First-principles data

| formula | space group | case | experiment | method | remark | calculated band gap [eV] |
|---|---|---|---|---|---|---|
| cubic HfFe4Pd | F-43m | strained +4.5% in shear between [110] and [001] | - | TM | - | 0.00 |
| zircon lutetium vanadate | - | biaxial ε_∥ = +0.8%, (001) plane | unstrained LuVO4 (I41/amd): band gap = 3.79 eV (normal-incidence reflectance maximum) | r2SCAN+rVV10 | - | 3.33 |
| tetragonal germanium(IV) selenide | I-42d | biaxial ε_∥ = -3%, (110) plane | unstrained GeSe2 (amorphous): optical gap = 2.2 eV (optical absorption) | PBEsol | - | 1.29 |
| monoclinic Cs3RbPb4I12 | Pm | - | - | r2SCANh+SOC | - | 2.59 |
| TiIrSb | F-43m | on the lattice of TiIrBi | unstrained TiIrSb (F-43m): optical gap = 2.4 eV (diffuse reflectance) | PBEsol | - | 0.78 |
| α-ThSi2-type lanthanum disilicide | - | - | band gap = 0 eV (a metal, no gap) | WC | - | 0.00 |
| orthorhombic SiSn | Imm2 | -1.5% uniaxial deformation along [001] | - | SCAN+rVV10 | doubtful: the gap is so narrow that the bands may be crossed or inverted | 0.05 |
| cubic strontium nitride fluoride | Fd-3m | - | - | HSE06 | - | 2.48 |
| tetragonal AuCu2SiS4 | I-42m | - | - | r²SCAN | - | 0.00 |
| tetragonal CaMo2O4 | I41/amd | +2.4% uniaxial deformation along [100] | - | LAK | - | 1.30 |
| tetragonal Ca3Zn2Ga | P4/mmm | biaxial ε_∥ = +0.5%, (100) plane | - | HSE06 | - | 0.00 |
| hexagonal silicon dioxide | P6322 | strained +2.25% in shear between [11-20] and [1-100] | unstrained SiO2 (amorphous): band gap = 8.8 eV (photoconductivity threshold taken as the gap) | HSE06 | - | 7.29 |
| monoclinic Sc5Nb2O12 | C2/m | in the La5Nb2O12 lattice | - | BEEF-vdW | doubtful: a missing or small moment may come from starting with too little spin, or none | 0.00 |
| hexagonal SrPdIn | P-6m2 | - | - | WC | - | 0.00 |
| rock-salt titanium mononitride | - | biaxial ε_∥ = -2.4%, (111) plane | unstrained TiN (rock-salt (B1), Fm-3m): band gap = 0 eV (a metal, no gap) | PBEsol+DMFT | - | 0.00 |
| monoclinic MoZr2N | C2/m | - | - | PBEsol | - | 0.00 |
| monoclinic Mg2CdZnO4 | Cm | biaxial ε_∥ = +0.5%, (001) plane | - | LDA | - | 1.24 |
| orthorhombic SrPbSb2O4Cl2 | Amm2 | - | - | GW (G₀W₀@r2SCAN) | - | 4.01 |
| monoclinic Sr5MgS6 | C2/m | - | - | GW (G₀W₀@r2SCAN) | - | 4.29 |
| CsCl-type RhIn | Pm-3m | - | - | HSE06 | - | 0.00 |
| α-SnS | Pnma | +3% biaxial strain in the (100) plane, other dimensions held | unstrained SnS (orthorhombic, Pnma): band gap = 1.08 eV | evGW0@r2SCAN | doubtful: the result may owe much to the strain of another method's geometry | 1.88 |
| monoclinic CsNa2Au3Br6 | C2/m | - | - | B1WC | - | 4.07 |
| tetragonal MnAg2 | P4/nmm | - | - | HSE06 | not the ground state | 0.00 |
| rhombohedral YNiGa2 | R-3m | in the YNiSi2 lattice | - | HSE06 | - | 0.00 |
| ScInAuAl | Pmmm | - | - | HSE06 | - | 0.00 |
| BaSrCa3Te5 | Cm | - | - | rev-vdW-DF2 | - | 1.35 |
| tetragonal Co2PdSi2 | P4/mbm | - | - | HSE06 | - | 0.00 |
| MoIr3 | P63/mmc | +1.5% biaxial strain in the (0001) plane, other dimensions held | - | HSE06 | - | 0.00 |
| monoclinic Nb4Se3S5 | Cm | - | - | HSE06+D3(BJ) | - | 0.00 |
| trigonal boron monoselenide | P-3m1 | - | - | DD-r2SCANH | - | 2.95 |
| trigonal CsAgSnCl6 | P312 | strained +6.75% in shear between [11-20] and [1-100] | - | GW (G₀W₀@HSE06) | - | 4.88 |
| B2AsP | P-4m2 | - | - | r²SCAN | - | 1.29 |